First-principles data

[DFT (PBEsol)] trirutile-type NiTa₂O₆: static permittivity = 31.4; vs observed: static permittivity 25 (ceramic, at microwave frequency)
[B3LYP] dimorphite (As₄S₃) (remark: it relaxed far from the starting structure): theoretical band gap = 4.00 eV
[DFT (PBEsol)] half-Heusler HfPdSn [F-43m]: volume = 20.7 Å³/atom; vs observed: volume 20.83 Å³/atom (diffraction)
[HSE06+D3] Cs₃Bi₂Br₉ [P3̄m1, No. 164]: theoretical least direct gap = 3.15 eV; vs observed: optical gap 2.6 eV (trigonal layered perovskite derivative, powder, UV-vis diffuse reflectance)
[B3LYP] α-BiB3O6 [C2] (remark: it relaxed far from the starting structure): energy of formation = -2.32 eV/atom
[vdW-DF-cx] zinc blende CdS: energy of formation = -0.62 eV/atom; vs observed: formation enthalpy -148 kJ/mol (give or take 0.022, at 298 K, by oxide melt solution calorimetry)
[r2SCAN+rVV10] FeGe(OH)₆ [P1, No. 1]: spin moment of Fe = 3.47 μB
[OFR2] hexagonal PtSn: volume = 20.0 Å³/atom; vs observed: volume 19.78 Å³/atom (diffraction)
[DFT (PBE)] chalcopyrite AgGaSe₂: isotropic shear modulus = 17.8 GPa, isotropic Young's modulus = 47.8 GPa, isotropic Poisson's ratio = 0.342, elastic constant C11 = 68.1 GPa, elastic constant C12 = 43.1 GPa, elastic constant C13 = 42.7 GPa; vs observed: C11 80.1 GPa (inelastic neutron scattering), C12 51.6 GPa (inelastic neutron scattering), C13 52.6 GPa (inelastic neutron scattering)
[HSE06 hybrid DFT] cubic SrTiO₃: theoretical least direct gap = 3.72 eV; vs observed: smallest direct gap 3.75 eV (cubic perovskite, Γ-Γ)
[r2SCAN-L] β-Na₂S₂: energy of formation = -0.99 eV/atom; vs observed: formation enthalpy -398 kJ/mol (powder, 298.15 K, experimental value quoted from the National Bureau of Standards tables)
[vdW-DF-cx] double perovskite Ba₂ZnWO₆: volume = 13.3 Å³/atom; vs observed: volume 13.37 Å³/atom (diffraction)
[HSEsol] rock salt HfN [Fm3̄m, No. 225]: energy of formation = -1.92 eV/atom; vs observed: formation enthalpy -373.6 kJ/mol (298.15 K)
[r2SCAN0] CeOs₄P₁₂ [Im3̄, No. 204]: spin moment of Ce = 0.93 μB
[DFT (PBEsol)] InNbO₄ [P2/c, No. 13]: lattice constant a = 4.850 Å, lattice constant b = 5.796 Å, lattice constant c = 5.143 Å, cell angle β = 91.00 degrees; vs observed: a = 4.836, b = 5.771, c = 5.144 Å (powder X-ray diffraction, on the paper's own axes)
[r2SCAN+D3, with HSE06's ε∞] cubic NiO (remark: D3 may have made this false): static permittivity = 12.1; vs observed: static permittivity 11.9 (bulk)
[rev-vdW-DF2] hcp Sc [P63/mmc]: volume = 23.9 Å³/atom; vs observed: volume 25.00 Å³/atom (diffraction)
[revTPSS] ScNi [Pm-3m]: volume = 15.3 Å³/atom; vs observed: volume 15.94 Å³/atom (diffraction)
[B3LYP] antifluorite Mg₂Ge [Fm3̄m, No. 225], at the r²SCAN equilibrium geometry: theoretical band gap = 1.22 eV; vs observed: band gap 0.57 eV (0 K, indirect)
[HSE06+D3] CsSCN [Pnma, No. 62]: Debye temperature = 143 K; vs observed: Debye temperature 132 K (from elastic constants, from room-temperature ultrasonic elastic constants)
[HSE06+D3] CuAu-type NbIr: bulk modulus = 317 GPa; vs observed: bulk modulus 301 GPa (CuAu type)
[r2SCAN+rVV10, Reuss's bound at 300 K] chalcopyrite CuGaTe₂: bulk modulus = 56 GPa; vs observed: bulk modulus 51.5 GPa (from speeds of sound)
[DFT (PBEsol)] KB₃O₅ [P2₁/c, No. 14]: energy of formation = -2.48 eV/atom; vs observed: K2B6O10 (phase not stated): formation enthalpy -1107.4 kcal/mol (polycrystal, 298 K, solution calorimetry)
[r2SCAN meta-GGA] marcasite FeTe2 [Pnnm]: theoretical band gap = 0.43 eV; vs observed: band gap 0.35 eV (electrical transport)